Computed values

Q: What does r²SCAN+U give for hexagonal RbNiF3 (rubidium nickel trifluoride) (P63/mmc)?
A: The heat of formation is -2.64 eV per atom.

Q: What does r²SCAN+rVV10 give for triclinic Cu2Mg2O5 (P-1)?
A: The heat of formation is -1.65 eV per atom.

Q: What does DFT (r2SCAN) give for Ruddlesden–Popper Sr2FeO3F?
A: The heat of formation is -2.88 eV per atom.

Q: What does r²SCAN+U give for BaCrF4 (R-3)?
A: The heat of formation is -3.40 eV per atom.

Task: estimate the DFT-PBE result for Li2MgCl4 (Fd-3m).
Answer: heat of formation -1.85 eV per atom

Q: What does r²SCAN+U give for monoclinic AgCrO4 (C2/c)?
A: The heat of formation is -1.11 eV per atom.

Q: What does r²SCAN+U give for Fe2CrO3F3 (P-1)?
A: The heat of formation is -2.23 eV per atom.

Task: estimate the DFT (r2SCAN) result for orthorhombic PdSeS (Pca21).
Answer: heat of formation -0.32 eV per atom

Task: estimate the DFT (r2SCAN) result for tetragonal V4NiP (I422).
Answer: heat of formation -0.51 eV per atom

Task: estimate the DFT (r2SCAN) result for Cu3Au-type Mn3Ge.
Answer: heat of formation -0.13 eV per atom

Task: estimate the DFT (r2SCAN) result for TlY2CoO5 (Immm).
Answer: heat of formation -2.54 eV per atom

Q: What does DFT (r2SCAN) give for tetragonal Cs4Al3F13 (P4/mmm)?
A: The heat of formation is -3.56 eV per atom.

Q: What does DFT (r2SCAN) give for tetragonal MnInSn (P4/nmm)?
A: The heat of formation is -0.05 eV per atom.

Q: What does DFT (r2SCAN) give for rhombohedral Zr2CS (zirconium sulfocarbide) (R3m)?
A: The heat of formation is -1.53 eV per atom.

Q: What does DFT (r2SCAN) give for GaVF4 (C2/m)?
A: The heat of formation is -2.69 eV per atom.

Task: estimate the HSEsol result for tetragonal KCuWS4 (I-4).
Answer: heat of formation -0.77 eV per atom

Q: What does HSEsol give for tetragonal CaAg4SnTe4 (P4mm)?
A: The heat of formation is -0.49 eV per atom.

Q: What does DFT (r2SCAN) give for tetragonal PbHf2O6 (P42/mnm)?
A: The heat of formation is -2.80 eV per atom.

Task: estimate the PBE0 result for hexagonal CaThF6 (P-6).
Answer: heat of formation -4.25 eV per atom

Task: estimate the DFT (r2SCAN) result for rhombohedral Ca2Pd3Zn14 (R-3m).
Answer: heat of formation -0.38 eV per atom

Q: What does DFT-PBE give for hexagonal KGeF5 (P63/mmc)?
A: The heat of formation is -2.59 eV per atom.

Task: estimate the DFT (r2SCAN) result for orthorhombic ZnNiMnO4 (Imma).
Answer: heat of formation -1.73 eV per atom

Q: What does DFT (r2SCAN) give for RbAgO2 (Cmcm)?
A: The heat of formation is -0.76 eV per atom.

When TlAgSe (Pnma) is measured, the formation enthalpy is -74.3 kJ/mol, or -0.2567 eV/atom (298 K, EMF).
Q: What does r²SCAN+rVV10 give for orthorhombic TlAgSe (Pnma)?
A: The heat of formation is -0.30 eV per atom.